crystal; space group; case; theory; remark; result; measured
B3GaN4; #156; -; HSE06; doubtful: it includes the strain energy of another functional's geometry; energy of formation -0.78 eV/atom; -
CuZn2AlTe4; I-42m; -; HSE06; -; calculated band gap 2.19 eV; -
SnTaSSe3; #156; -; rVV10; without LO-TO splitting; top optical phonon 302 cm-1; -
LaZn2Ca; #225; -; BLYP; -; density of states within about 0.2 eV of the Fermi level 0.775 states/eV per atom; -
Cu3SrS3O; #6; -; r2SCAN+D3(BJ)-ATM; doubtful: the cell and its end members may not have kept one structure; energy of mixing from SrCu3O4 and SrCu3S4 in the Cmmm structure 63.29 meV/atom; -
Ta3P5; #63; -; HSE03+SOC; -; density of states within about 0.4 eV of the Fermi level 0.366 states/eV per atom; -
Al8CuTi2; #123; -; HSE06; -; calculated band gap 0.00 eV; -
Ti2Bi; I4/mmm; -; r2SCAN; -; "lattice constant a 4.148 Å; lattice constant c 14.27 Å; density 8.247 g/cm³; mean distance to the nearest neighbour 2.924 Å"; -
InNb2C; #166; -; PBEsol+DMFT; -; "largest lasting moment of a d shell in the paramagnet 0.091 μB; largest instantaneous moment of a d shell 1.702 μB; mass enhancement of the quasiparticles 1.080"; -
Al2InN3; #164; at 6 GPa; RS-DDH; -; calculated band gap 4.10 eV; -
Ti2AgB2; Cmmm; -; HSE06; -; density of states within about 0.2 eV of the Fermi level 0.316 states/eV per atom; -
RhTi3; #221; -; LDA; without LO-TO splitting; top optical phonon 296 cm-1; -
GaAl4Pt; #123; -; PET-OMat-S (machine-learned potential); without LO-TO splitting; top optical phonon 327 cm-1; -
Ni4PdW; #216; -; SevenNet-0 (machine-learned potential); without LO-TO splitting; top optical phonon 409 cm-1; -
ordered PtS1.5Te0.5; #156; -; rVV10; without LO-TO splitting; top optical phonon 304 cm-1; -
ordered Mg0.5Zn2.5Y2Mn; #107; -; PBEsol; -; "density 5.810 g/cm³; mean distance to the nearest neighbour 2.826 Å; lattice constant a 4.743 Å; lattice constant c 20.75 Å; mean distance from Mg to its 12 nearest neighbours 3.046 Å; mean distance from Zn to its 12 nearest neighbours 3.043 Å"; -
3R-AlCuO2; -; -2% biaxial strain in the (11-20) plane; PBEsol; -; "energy relative to the unstrained cell 13.05 meV/atom; mean in-plane stress, positive in tension -10.52 GPa"; -
Ti2Mg2SrO7; #44; -2% uniaxial strain along [100]; HSE06; -; calculated smallest direct gap 4.713 eV; -
Al2LaCaSi2; #12; -; r2SCAN+SOC; -; calculated band gap 0.00 eV; -
ordered Mg0.4Cd0.2Hg0.2Zn0.2Se; #8; -; PBEsol; doubtful; static permittivity 10.9; -
9R-ZnS; -; -; LDA; -; volume 18.7 Å³/atom; ZnS (16-layer polytype, P63mc): volume = 19.78 Å³/atom (diffraction)
GeBiTe2Se; #5; -0.5% biaxial strain in the (001) plane; LDA; -; volume 30.0 Å³/atom; -
Hf3Sr2O8; #12; -; PBEsol; -; mean electron mass 1.22 m_e; -
SnSi2O6; #46; -; r2SCAN; -; highest zone-centre vibration of the computed cell 1172 cm⁻¹; -
Mn7Pd; #225; -; HSE06; doubtful; lowest optical phonon at the zone centre (negative if imaginary) 28.05 cm⁻¹; -
Sc3Cu3SiSe8; #81; -1.2% biaxial strain in the (001) plane; HSE06; -; "lattice constant a 5.741 Å; lattice constant c 11.33 Å; density 4.380 g/cm³; mean distance to the nearest neighbour 2.426 Å; shortest distance from Cu to its first shell of neighbours 2.453 Å; longest distance from Cu to its first shell of neighbours 2.485 Å"; -
MoCr2Nb2Ta; #65; -1.2% biaxial strain in the (010) plane; CHGNet 0.3.0 (machine-learned potential); -; volume 15.6 Å³/atom; -
CuAg3; #221; -; rev-vdW-DF2; -; density of states within about 0.2 eV of the Fermi level 0.267 states/eV per atom; -
VTlF6; #166; -; PBEsol; -; energy of formation -2.57 eV/atom; -
WC-type ZrS; #187; +1% biaxial strain in the (10-10) plane; r2SCAN+SOC; -; "density of states within about 0.2 eV of the Fermi level 0.077 states/eV per atom; energy relative to the unstrained cell 2.990 meV/atom; mean in-plane stress, positive in tension 2.724 GPa"; -
Ga2GeSb2Te7; #164; -; LDA; doubtful: it includes the strain energy of another functional's geometry; energy of formation -0.12 eV/atom; -
TiLa2MgO6; #12; +2.4% uniaxial strain along [001]; CHGNet 0.3.0+D3(BJ) (machine-learned potential); -; volume 12.2 Å³/atom; unstrained TiLa2MgO6 (P21/c): volume = 12.10 Å³/atom (diffraction)